First-principles data

Formula, Space group, Case, Method, Remark, Result, experimental value
Na5LiSe6, P-62m, -1.6% uniaxial deformation along [001], GGA-PBEsol, -, lattice parameter along the a axis 7.860 Å; c 5.492 Å; density 3.407 g cm⁻³; mean nearest-neighbour (NN) spacing 2.697 Å; shortest Na–X distance (X in the first shell) 2.931 Å; longest Na–neighbour distance in the first coordination sphere 3.069 Å, -
PrRu3B2, P6/mmm, -1% biaxial strain parallel to (0001), GGA-PBEsol, -, lattice parameter along the a axis 5.422 Å; c 2.975 Å; density 10.21 g cm⁻³; mean nearest-neighbour (NN) spacing 2.295 Å; shortest Ru–X distance (X in the first shell) 2.159 Å; longest Ru–neighbour distance in the first coordination sphere 2.159 Å, "unstrained PrRu3B2 (P6/mmm): a = 5.532, c = 3.015 Å (diffraction)"
ordered Mg0.6Zn0.4O, R-3m, -, GGA-PBE, -, lattice parameter along the a axis 3.030 Å; c 37.10 Å; density 4.791 g cm⁻³; mean nearest-neighbour (NN) spacing 2.134 Å; shortest O–X distance (X in the first shell) 2.116 Å; longest O–neighbour distance in the first coordination sphere 2.168 Å, -
Ir, -, at 4.5 GPa, GGA-PBE, -, lattice parameter along the a axis 3.857 Å; density 22.25 g cm⁻³; mean nearest-neighbour (NN) spacing 2.728 Å; shortest Ir–X distance (X in the first shell) 2.728 Å; longest Ir–neighbour distance in the first coordination sphere 2.728 Å; relative change in volume ΔV/V_0 -1.242 %, "Ir (Fm-3m) at ambient pressure: a = 3.84 Å; Ir (cubic, Fm-3m) at ambient pressure: density = 22.5 g/cm³"
AlSe, -, "two-dimensional (2D) nanosheet, +1.5% uniaxial strain along the shortest lattice vector", r²SCAN, -, lattice parameter along the a axis 3.820 Å; cell length b 9.968 Å; mean nearest-neighbour (NN) spacing 2.461 Å; thickness t measured between outermost atomic centres 3.154 Å; shortest Se–X distance (X in the first shell) 2.461 Å; longest Se–neighbour distance in the first coordination sphere 2.476 Å, -
TiAsCl, P3m1, +2% biaxial strain parallel to (0001), PBE+D3(BJ), -, lattice parameter along the a axis 3.526 Å; c 5.844 Å; density 4.176 g cm⁻³; mean nearest-neighbour (NN) spacing 2.514 Å; shortest Cl–X distance (X in the first shell) 2.574 Å; longest Cl–neighbour distance in the first coordination sphere 2.574 Å, -
In3Al4P3As4, R3m, at 3 GPa, GGA-PBEsol, -, lattice parameter along the a axis 4.020 Å; c 69.14 Å; density 4.351 g cm⁻³; mean nearest-neighbour (NN) spacing 2.447 Å; shortest Al–X distance (X in the first shell) 2.412 Å; longest Al–neighbour distance in the first coordination sphere 2.449 Å, -
BaPt2S3, P41212, -1.6% biaxial strain parallel to (001), GGA-PBE, -, lattice parameter along the a axis 6.757 Å; c 12.57 Å; density 7.220 g cm⁻³; mean nearest-neighbour (NN) spacing 2.472 Å; shortest Pt–X distance (X in the first shell) 2.305 Å; longest Pt–neighbour distance in the first coordination sphere 2.349 Å, "unstrained BaPt2S3 (P41212): a = 6.765, c = 12.349 Å (diffraction)"
Se, Pmma, +2.4% biaxial strain parallel to (100), GGA-PBEsol, -, lattice parameter along the a axis 7.675 Å; cell length b 2.842 Å; c 4.077 Å; density 5.899 g cm⁻³; mean nearest-neighbour (NN) spacing 2.663 Å; shortest Se–X distance (X in the first shell) 2.663 Å, unstrained Se (phase not stated): density = 4.79 g/cm³ (one of several solid forms)
Pd6GeSi2, P-62m, +1% uniaxial deformation along [11-20], r²SCAN, -, lattice parameter along the a axis 6.545 Å; c 3.500 Å; density 9.748 g cm⁻³; mean nearest-neighbour (NN) spacing 2.479 Å; shortest Ge–X distance (X in the first shell) 2.506 Å; longest Ge–neighbour distance in the first coordination sphere 2.619 Å, -
TaSbO5, Amm2, -1.6% uniaxial deformation along [010], GGA-PBEsol, -, lattice parameter along the a axis 3.843 Å; cell length b 3.801 Å; c 13.13 Å; density 6.628 g cm⁻³; mean nearest-neighbour (NN) spacing 1.925 Å; shortest O–X distance (X in the first shell) 1.864 Å, -
SnZnSe2, -, two-dimensional (2D) nanosheet, r²SCAN, -, lattice parameter along the a axis 3.997 Å; mean nearest-neighbour (NN) spacing 2.554 Å; thickness t measured between outermost atomic centres 4.891 Å, -
W5Mo2, Fmmm, -3% biaxial strain parallel to (001), GGA-PBE, -, lattice parameter along the a axis 3.083 Å; cell length b 4.359 Å; c 32.28 Å; density 17.02 g cm⁻³; mean nearest-neighbour (NN) spacing 2.669 Å; shortest Mo–X distance (X in the first shell) 2.669 Å, -
AlB2N2P, Cm, -1% uniaxial deformation along [001], PBE+D3(BJ), -, lattice parameter along the a axis 10.83 Å; cell length b 2.904 Å; c 4.799 Å; density 2.392 g cm⁻³; mean nearest-neighbour (NN) spacing 1.591 Å; shortest Al–X distance (X in the first shell) 1.791 Å, -
MgZnHf2O6, R3, +1% biaxial strain in the (11-20) plane, r²SCAN, -, lattice parameter along the a axis 5.287 Å; c 14.37 Å; density 7.841 g cm⁻³; mean nearest-neighbour (NN) spacing 2.022 Å; shortest O–X distance (X in the first shell) 2.008 Å; longest O–neighbour distance in the first coordination sphere 2.417 Å, -
CaCdCl4, -, sheet, GGA-PBE, -, lattice parameter along the a axis 4.009 Å; cell length b 6.906 Å; mean nearest-neighbour (NN) spacing 2.690 Å; thickness t measured between outermost atomic centres 2.885 Å; shortest Cl–X distance (X in the first shell) 2.670 Å; longest Cl–neighbour distance in the first coordination sphere 2.772 Å, -
Li4Nb3Mn3Te2O16, Cm, +2.4% uniaxial strain along [010], r²SCAN, not the ground state, lattice parameter along the a axis 10.88 Å; cell length b 6.172 Å; c 10.39 Å; density 4.675 g cm⁻³; mean nearest-neighbour (NN) spacing 1.938 Å; shortest Mn–X distance (X in the first shell) 2.077 Å, -
KYF4, R-3m, -, GGA-PBEsol, -, lattice parameter along the a axis 3.961 Å; c 20.75 Å; density 3.604 g cm⁻³; mean nearest-neighbour (NN) spacing 2.287 Å, KYF4 (phase not stated): density = 3.6 g/cm³
Ho2GdOsNi, C2/m, -, PBE+U, -, lattice parameter along the a axis 13.38 Å; cell length b 4.009 Å; c 9.384 Å; conventional unit-cell parameter β 111.3 °, -
Ti5MnSb2, I4/mcm, -, GGA-PBE, -, lattice parameter along the a axis 10.47 Å; c 5.168 Å, -
KBiZr2O6, Pmm2, at 5 GPa, GGA-PBE, -, lattice parameter along the a axis 4.092 Å; cell length b 8.325 Å; c 4.187 Å; density 6.130 g cm⁻³; mean nearest-neighbour (NN) spacing 2.143 Å; shortest O–X distance (X in the first shell) 1.983 Å, -
AuInSSe, P3m1, -, PBE+D3(BJ), -, lattice parameter along the a axis 4.264 Å; c 6.725 Å; density 6.631 g cm⁻³; mean nearest-neighbour (NN) spacing 2.556 Å, -
ordered Na0.5Li0.5NbO3, R3, +1.6% biaxial strain parallel to (0001), GGA-PBE, -, lattice parameter along the a axis 5.408 Å; c 15.00 Å; density 4.088 g cm⁻³; mean nearest-neighbour (NN) spacing 1.986 Å; shortest Li–X distance (X in the first shell) 2.287 Å; longest Li–neighbour distance in the first coordination sphere 2.330 Å, -
L11 NiCu, R-3m, -1.2% biaxial strain parallel to (0001), GGA-PBEsol, -, lattice parameter along the a axis 2.448 Å; c 12.33 Å; density 9.522 g cm⁻³; mean nearest-neighbour (NN) spacing 2.448 Å; shortest Ni–X distance (X in the first shell) 2.448 Å; longest Ni–neighbour distance in the first coordination sphere 2.493 Å, -
ordered CdSe0.5Te0.5, P3m1, -, GGA-PBE, -, lattice parameter along the a axis 4.518 Å; c 7.395 Å; density 5.481 g cm⁻³; mean nearest-neighbour (NN) spacing 2.725 Å; shortest Cd–X distance (X in the first shell) 2.679 Å; longest Cd–neighbour distance in the first coordination sphere 2.858 Å, -
Zr2SnPtS8, C2/m, -1.2% biaxial strain parallel to (100), GGA-PBE, -, lattice parameter along the a axis 12.33 Å; cell length b 7.282 Å; c 7.257 Å; density 4.538 g cm⁻³; mean nearest-neighbour (NN) spacing 2.477 Å; shortest Sn–X distance (X in the first shell) 2.552 Å, -
ordered Mg0.5Cd0.25Zn0.25O, P3m1, "ordered, space group P3m1, 20% unlike pairs", r²SCAN, -, lattice parameter along the a axis 3.326 Å; c 10.78 Å; density 4.671 g cm⁻³; mean nearest-neighbour (NN) spacing 1.991 Å, -
Be4CuZn, F-43m, -, GGA-PBE, -, lattice parameter along the a axis 6.097 Å; density 4.835 g cm⁻³; mean nearest-neighbour (NN) spacing 2.274 Å, -
FeB, Pnma, -, GGA-PBEsol, -, lattice parameter along the a axis 5.315 Å; cell length b 2.941 Å; c 3.958 Å; density 7.157 g cm⁻³; mean nearest-neighbour (NN) spacing 1.955 Å; shortest B–X distance (X in the first shell) 1.793 Å, "a = 5.505 Å (powder XRD, on the paper's own axes), density = 6.75 g/cm³"
TiMoCo4, F-43m, -, GGA-PBEsol, -, lattice parameter along the a axis 6.532 Å; density 9.047 g cm⁻³; mean nearest-neighbour (NN) spacing 2.436 Å, -
FeCoNi, Imm2, -, GGA-PBEsol, -, lattice parameter along the a axis 2.442 Å; cell length b 3.514 Å; c 7.451 Å; density 9.010 g cm⁻³; mean nearest-neighbour (NN) spacing 2.442 Å, -
Fe2PtNi, Pmmm, +1.2% uniaxial deformation along [010], GGA-PBEsol, -, lattice parameter along the a axis 2.601 Å; cell length b 3.660 Å; c 5.126 Å; density 12.44 g cm⁻³; mean nearest-neighbour (NN) spacing 2.481 Å; shortest Pt–X distance (X in the first shell) 2.563 Å, -